Calculated properties

In the lab, CaNiN (P42/mmc) shows a volume of 14.98 Å³/atom (diffraction). At the r²SCAN level, tetragonal calcium nickel nitride (space group P4/mmm, No. 123) shows a volume per atom of 15 Å³ per atom.

As measured, BaHo2NiO5 (Immm) has a volume of 13.66 Å³/atom (diffraction). According to r²SCAN, orthorhombic BaHo2NiO5 (space group Immm, No. 71) has a volume per atom of 13 Å³ per atom.

In the lab, RbH (Fm-3m) shows a volume of 27.35 Å³/atom (298 K, diffraction). At the HSE level, B1 rubidium hydride shows a volume per atom of 27 Å³ per atom.

According to r²SCAN, β-aluminum titanate (space group Cmcm, No. 63) has a volume per atom of 10 Å³ per atom.

According to r2SCAN+rVV10, RbTaOCl4 (space group Pmn21) has a volume per atom of 24 Å³ per atom.

According to r²SCAN, CaTl2Sn (space group P4/mmm) has a volume per atom of 28 Å³ per atom.

According to r²SCAN, tetragonal SrPtAs (space group I41md, No. 109) has a volume per atom of 23 Å³ per atom.

Measurements on SrGa2O4 (P21/c) find a volume of 14.42 Å³/atom (diffraction). At the HSE level, SrGa2O4 (space group I-4) shows a volume per atom of 15 Å³ per atom.

When CaCuIn2 (Cmcm) is measured, the volume is 22.09 Å³/atom (diffraction). At the r²SCAN level, orthorhombic CaCuIn2 (space group Cmcm, No. 63) shows a volume per atom of 22 Å³ per atom.

Experiment gives PtTe2 (P-3m1) a volume of 24.43 Å³/atom (diffraction). According to vdW-DF-cx, moncheite (platinum ditelluride) has a volume per atom of 24 Å³ per atom.

According to r2SCAN+rVV10, hexagonal La2IrPtI (space group P-6m2, No. 187) has a volume per atom of 29 Å³ per atom.

In the lab, Li4TeO5 (P-1) shows a volume of 9.12 Å³/atom (diffraction). According to HSE, Li4TeO5 (space group I4/m) has a volume per atom of 9 Å³ per atom.

At the GGA-PBE level, orthorhombic SrCaPd (space group Pnma, No. 62) shows a volume per atom of 30 Å³ per atom.

At the r²SCAN level, tetragonal MgIr4Al3 (space group P4/mmm, No. 123) shows a volume per atom of 14 Å³ per atom.

According to r²SCAN, monoclinic KCrSbO6 (space group P21/m, No. 11) has a volume per atom of 17 Å³ per atom.

According to r2SCAN+rVV10, tetragonal Mg2HgTe3 (space group I-4m2, No. 119) has a volume per atom of 34 Å³ per atom.